Computed values

Experimentally, SiO2 (P42/mnm) has a volume of 7.79 Å³/atom (diffraction).
Task: estimate the PBEsol result for stishovite (silica) [P42/mnm].
Answer: V/N 8 Å³/atom

Task: estimate the PBEsol result for ScAl3N4 [Pm-3m].
Answer: V/N 9 Å³/atom